Simulation summary

According to SCAN, ordered Sr₀.₅Ca₀.₅HfO₃ [Fm-3m, #225] has an average volume per atom of 13.5 Å^3/atom.

According to PBE, cubic ZrO₂ [Fm-3m, #225] has a D_calc of 6.163 g cm⁻³, a mean NN distance of 2.209 Å, a unit cell dimension a of 5.102 Å and a d_min(Zr–any atom) of 2.209 Å. As measured, it has a density of 5.89 g/cm³ (cubic, single crystal) and a = 5.09 Å (cubic, high-temperature phase).

According to HSE06@PBE, PbSnO₂ [P4/nmm, #129] has a theoretical bandgap of 1.28 eV.

At the PBEsol level, ordered Ba₀.₅Sr₀.₅ZrO₃ [P4/mmm, #123] (remark: doubtful) shows a harmonic average of the effective mass of holes over crystal directions of 1.232 m₀.

According to PBE, VCrRh₂B₂ [P-62m, #189] has a unit cell dimension a of 8.817 Å and a c of 2.860 Å.

At the r2SCAN level, Pb2ZrTiO6 [Pmm2] shows an average volume per atom of 13.8 Å^3/atom.

According to vdW-DF-cx, MoRu [P-3m1, #164] has a ΔHf of 0.12 eV atom⁻¹.

At the PBE level, ScBi2RuO6 [R3] shows a D_calc of 8.169 g cm⁻³, a mean NN distance of 2.130 Å, a unit cell dimension a of 5.727 Å, a c of 14.17 Å and a ⟨dNN⟩ (Ru site, 6-fold coordination) of 2.067 Å.

At the LDA level, CdSnS2 [P4mm] (at 0.5 GPa) shows a mean magnitude of the group velocity on the Fermi surface of 3.937 10⁵ m/s.

At the vdW-DF level, CoNi₂Pd₂ [R3m, #160] shows a magnetic moment of 0.73 μB/atom.

According to HSE06, Ba₂ZrSnO₆ [P4/mmm, #123] has a theoretical bandgap of 3.43 eV. Experimentally, BaZr0.5Sn0.5O3 (alloy, Pm-3m) has a band gap of 4.2 eV (UV-vis diffuse reflectance at room temperature).

At the PBEsol level, NaSnSb [P63mc] shows an average volume per atom of 31.0 Å^3/atom.

According to PBE, LiPSe2 [Cc] has a polycrystalline transverse sound velocity of 1.913 km s⁻¹ and an elastic-constant Debye temperature TD of 224.8 K.

According to PBE+U, Pb₂SbVO₆ [Amm2, #38] has a density of electronic states g(E) within roughly 0.2 eV on either side of the Fermi level of 0.139 states/eV per atom, a spin polarization near the Fermi level of 69.05 % and a maximum local spin moment of 1.702 μB.

According to GW (G0W0@PBEsol), ordered In₀.₂₅Al₀.₇₅P [Pm, #6] (at p = 1.5 GPa) has a theoretical minimum direct energy gap of 2.444 eV.

At the PBE+D3(BJ) level, TaPtS₄ [P2/m, #10] shows a ΔHf of -0.66 eV atom⁻¹.

At the revTPSS level, ordered Hg₀.₇₅Zn₀.₂₅Se [P3m1, #156] (remark: doubtful: it includes the strain energy of another functional's geometry) shows a ΔHf of -0.24 eV atom⁻¹.

According to SevenNet-l3i5+D3(BJ) (machine-learned potential), Li₆NBr₃ [C2/m, #12] has a ΔHf of -1.22 eV atom⁻¹.

At the MS2 level, ZnSnS₂ [P4mm, #99] (remark: doubtful) shows a density of electronic states g(E) within roughly 0.2 eV on either side of the Fermi level of 0.134 states/eV per atom.

According to PBE, an atomically thin sheet of MoSeTe (in-plane εxx = εyy = +1.2%) (remark: doubtful) has a conduction band minimum below the vacuum level of 4.38 eV.

According to SevenNet-l3i5 (machine-learned potential), ordered Mg₀.₅Cd₀.₂₅Zn₀.₂₅O [Pm, #6] (-2% equibiaxial strain in (001)) has an energy relative to the unstrained structure of 4.802 meV atom⁻¹ and a half-trace of the in-plane stress tensor (compression negative) of -2.849 GPa.

At the PBE+rVV10L level, Zr2NS [P4/mmm] shows a density of electronic states g(E) within roughly 0.2 eV on either side of the Fermi level of 0.544 states/eV per atom and a mean magnitude of the group velocity on the Fermi surface of 7.823 10⁵ m/s.

At the PBEsol level, wurtzite ZnSe shows an average volume per atom of 22.3 Å^3/atom. As measured, it has a volume of 22.39 Å³/atom (diffraction).

At the rSCAN level, AgCuCoSn [F-43m, #216] shows a magnetic moment of 0.39 μB/atom.